Benchmark for C3H7O2N (P-1)

Formation energy. Measurements give -517.1 kJ/mol, or -0.4123 eV/atom (formation enthalpy). Calculations give -0.519 eV/atom with rVV10, -0.502 eV/atom with r2SCAN+rVV10 and -0.52 eV/atom with r2SCAN+D3(BJ).

Volume. Measurements give 9.91 Å³/atom (diffraction). Calculations give 8.915 Å³/atom with rVV10, 8.802 Å³/atom with PET-OMAD-S+D3(BJ) (machine-learned potential), 8.026 Å³/atom with DFT-LDA, 8.964 Å³/atom with r2SCAN+D3(BJ)-ATM, 8.878 Å³/atom with r2SCAN+D3(BJ), 8.66 Å³/atom with r2SCAN+rVV10 and 8.993 Å³/atom with HSE06+D3.